Simulation summary

intermetallic TaMoW6 (P4/mmm, no. 123); LAK; energy of formation -0.05 eV per atom
calcium tin oxide Ca2Sn3O8 (C2/m, no. 12), uniaxial [010] strain of -2%; PET-OMAD-S (machine-learned potential); volume 13.7 Å³ per atom
AuPSe2 (P1); rVV10; calculated band gap 0.00 eV
strontium hafnium sulfide Sr2HfS4 (Pbam, no. 55); r2SCAN meta-GGA; lattice constant a 7.339 Å; lattice constant b 11.94 Å; lattice constant c 3.991 Å; density 4.576 g/cm³; mean distance to the nearest neighbour 2.660 Å
LaSc2NO2 (P-3m1); MACE-MPA-0 (machine-learned potential); bulk modulus 169 GPa
strontium metaphosphate (P-31m, no. 162); DFT-LDA (remark: doubtful); hole mass (harmonic mean over directions) 5.891 m_e
cubic MnZrF6 (Fm-3m), -1% biaxial strain in the (001) plane; PBE0; calculated band gap 6.32 eV
CdCN2 (R-3m); r2SCAN meta-GGA; lattice constant a 3.547 Å; lattice constant c 14.55 Å; density 4.790 g/cm³; mean distance to the nearest neighbour 1.514 Å; shortest distance from C to its first shell of neighbours 1.228 Å; longest distance from C to its first shell of neighbours 1.228 Å [experiment: a = 3.532, c = 14.555 Å (diffraction)]
Ca2HfVSb4 (P2/m); MACE-MPA-0 (machine-learned potential); shear modulus (Hill average) 22.60 GPa; Young's modulus (Hill average) 58.52 GPa; Poisson's ratio (Hill average) 0.295; longitudinal speed of sound in a polycrystal 3.569 km/s; transverse speed of sound in a polycrystal 1.925 km/s; elastic Debye temperature 212.9 K
SnGeSi (P-3m1); SCAN+rVV10; volume 25.2 Å³ per atom
zirconium molybdenum selenide ZrMoSe4 (P-6m2, no. 187); BEEF-vdW; bulk modulus 25 GPa
CdAgPt2In2 (P-4m2); HSE06 hybrid DFT; lowest optical phonon at the zone centre (negative if imaginary) 61.77 cm⁻¹
Y3ScO6 (R-3), +2% uniaxial strain along [11-20], other dimensions held; HSE06 hybrid DFT; calculated smallest direct gap 6.102 eV
chalcopyrite CuGaSe2 (I-42d), +1% biaxial strain in the (100) plane; PET-OMat-S (machine-learned potential); energy relative to the unstrained cell 1.001 meV/atom; mean in-plane stress, positive in tension 0.708 GPa
Cs2Pb2I5Br (Amm2); r2SCAN+SOC; mean electron mass 0.15 electron masses
scandium tin phosphide Sc2SnP (Cmcm, no. 63); HSE06 hybrid DFT; energy of formation -1.13 eV per atom
intermetallic Ag2Cu3Zn (P4/mmm, no. 123); PET-OMat-S (machine-learned potential); bulk modulus 111 GPa
Ba2ErPO6 (Fm-3m, no. 225); HSE06 hybrid DFT; density of states within about 0.2 eV of the Fermi level 0.715 states/eV per atom; spin polarisation near the Fermi level -100 %; largest spin moment on one atom 2.939 μB
lead germanide PbGe (Pmm2, no. 25), in the SnGe lattice; r2SCAN+SOC; density of states within about 0.2 eV of the Fermi level 0.143 states/eV per atom
CuGa2AsTe2 (I-4m2, no. 119); r2SCAN meta-GGA; volume 25.7 Å³ per atom
Ti2GeN (R-3m, no. 166); PBEsol+DMFT; largest lasting moment of a d shell in the paramagnet 0.139 μB; largest instantaneous moment of a d shell 1.559 μB; mass enhancement of the quasiparticles 1.198
intermetallic NbMnAl2 (Imm2, no. 44); LAK; calculated band gap 0.48 eV
FeAsS4 (C2/m, no. 12); r2SCAN+rVV10 (remark: not the ground state); energy of formation -0.32 eV per atom
KIn2ClBr2 (I4/mmm); PET-MAD-S 1.6 (machine-learned potential) (remark: without LO-TO splitting); top optical phonon 130 cm⁻¹